Calculations on lithium nickelate (space group P2_1/c, no. 14) with r2SCAN+U yield a formation energy of -1.5 eV per atom. In experiments on LiNiO2 (R-3m), the formation enthalpy is -593.2 kJ/mol, or -1.537 eV/atom (powder, 298 K, high-temperature oxide melt drop solution calorimetry).

With DFT (r2SCAN), we obtain for Pd3Au (space group I4/mmm) a formation energy of -0.1 eV per atom.

With DFT (r2SCAN), we obtain for La20Cu9O40 (space group P-1, no. 2) a formation energy of -2.9 eV per atom.

Calculations on Cs2NaGdF6 (space group Fm-3m, no. 225) with DFT (r2SCAN) yield a formation energy of -3.5 eV per atom.

Calculations on Rb3Li2HgF9 (space group P-3m1, no. 164) with DFT (r2SCAN) yield a formation energy of -2.4 eV per atom.

Calculations on WAlB (space group Cmcm) with DFT (r2SCAN) yield a formation energy of -0.3 eV per atom.

Calculations on Na2CeO3 (space group C2/m) with DFT (r2SCAN) yield a formation energy of -2.7 eV per atom.

Calculations on Cs2HfBrCl5 (space group I4mm, no. 107) with r2SCAN+rVV10 yield a formation energy of -2.3 eV per atom.

Calculations on Co3MnS4 (space group P-43m) with DFT (r2SCAN) yield a formation energy of -0.5 eV per atom.

Calculations on Cs3As2S4 (space group C2/c, no. 15) with r2SCAN+rVV10 yield a formation energy of -0.9 eV per atom.

With r2SCAN+rVV10, we obtain for KAuSe3 (space group C2/c, no. 15) a formation energy of -0.5 eV per atom.

Calculations on Rb7K5O6 (space group Amm2, no. 38) with r2SCAN+rVV10 yield a formation energy of -1.1 eV per atom.

With DFT (r2SCAN), we obtain for Rb3Li2ScF9 (space group P-3m1, no. 164) a formation energy of -3.2 eV per atom.

With DFT (r2SCAN), we obtain for Ba2PtGe (space group Amm2, no. 38) a formation energy of -0.8 eV per atom.

With r2SCAN+rVV10, we obtain for AgIn2Te3At (space group Cm) a formation energy of -0.4 eV per atom.

Calculations on MgIrPd2B (space group P4/mmm, no. 123) with DFT (r2SCAN) yield a formation energy of -0.4 eV per atom.